{"compound": "KOs2O6", "space_group": "Fd-3m", "method": "SCAN", "μ_spin(Os) [μB]": 0.60}
{"compound": "cubic Co₂TiSi", "space_group": "#225", "method": "rev-vdW-DF2", "volume per atom [Å3/atom]": 11.7}
{"compound": "orthorhombic PbVO₂(SeO₃)F", "space_group": "#61", "expt.": "volume 14.46 Å³/atom (293 K, diffraction)", "method": "LAK", "volume per atom [Å3/atom]": 14.8}
{"compound": "monoclinic gallium(III) selenide", "expt.": "volume 24.56 Å³/atom (diffraction)", "method": "AM05", "volume per atom [Å3/atom]": 25.1}
{"compound": "alpha-titanium", "expt.": "transverse speed of sound 3125 m/s (298 K)", "method": "DFT-r2SCAN", "speed of sound (shear) [km s⁻¹]": 3.42}
{"compound": "AlB2-type scandium diboride", "expt.": "a = 3.147, c = 3.516 Å (AlB2 type, 298 K)", "method": "r2SCANh", "lattice constant a [Å]": 3.139, "unit-cell parameter c [Å]": 3.522}
{"compound": "rocksalt lanthanum nitride", "space_group": "#225", "expt.": "Debye temperature 300 K (calorimetric)", "method": "vdW-DF2", "P-wave velocity [km s⁻¹]": 5.58, "speed of sound (shear) [km s⁻¹]": 3.17, "θ_Debye [K]": 387}
{"compound": "orthorhombic BaV₂O₆·H₂O", "space_group": "#19", "method": "AM05", "volume per atom [Å3/atom]": 14.0}
{"compound": "Sr2Bi2O5", "space_group": "Pnma", "expt.": "a = 14.307 Å (powder XRD, on the paper's own axes)", "method": "r2SCANh", "lattice constant a [Å]": 14.388, "cell parameter along the b axis [Å]": 6.171, "unit-cell parameter c [Å]": 7.651}
{"compound": "BaFe12O19", "space_group": "P63/mmc", "expt.": "ordered moment 4.27 μB (single crystal, for Fe, 4 K, single-crystal neutron diffraction)", "method": "LAK", "μ_spin(Fe) [μB]": 3.92, "μ_spin(O) [μB]": 0.44}
{"compound": "chalcopyrite silver indium telluride", "expt.": "formation enthalpy -115.1 kJ/mol (powder, 298 K, solid-state EMF at 420-489 K)", "method": "PBE+D3", "ΔEf [eV atom⁻¹]": -0.18}
{"compound": "CuCd(SeO3)2", "space_group": "P21/c", "method": "DFT-PBEsol", "remark": "in its own antiferromagnetic order", "total magnetic moment per atom [Bohr magnetons per atom]": 0.00}
{"compound": "C16 Zr₂Ni", "expt.": "C33 144.8 GPa (single crystal, 293 K), C44 24 GPa (CuAl2 (C16) type), C66 9.66 GPa (single crystal, 293 K)", "method": "DFT (LDA)", "stiffness matrix element C33 [GPa]": 187, "stiffness matrix element C44 [GPa]": 30.6, "stiffness matrix element C66 [GPa]": 11.3}
{"compound": "rhombohedral vanadium(III) oxide", "expt.": "C33 336 GPa (high-temperature metallic phase, 273 K), C44 80 GPa (trigonal, single crystal, 293 K, ultrasonic)", "method": "BLYP", "stiffness matrix element C33 [GPa]": 322, "stiffness matrix element C44 [GPa]": 118, "stiffness matrix element C66 [GPa]": 84.0}
{"compound": "alpha-manganese(II) sulfate", "method": "r2SCAN+D3", "remark": "D3 may have made this false; in its own antiferromagnetic order", "total magnetic moment per atom [Bohr magnetons per atom]": 0.00}
{"compound": "CsCl-type LaAg", "space_group": "Pm-3m", "expt.": "a = 3.815 Å (295 K)", "method": "r2SCAN0", "lattice constant a [Å]": 3.833}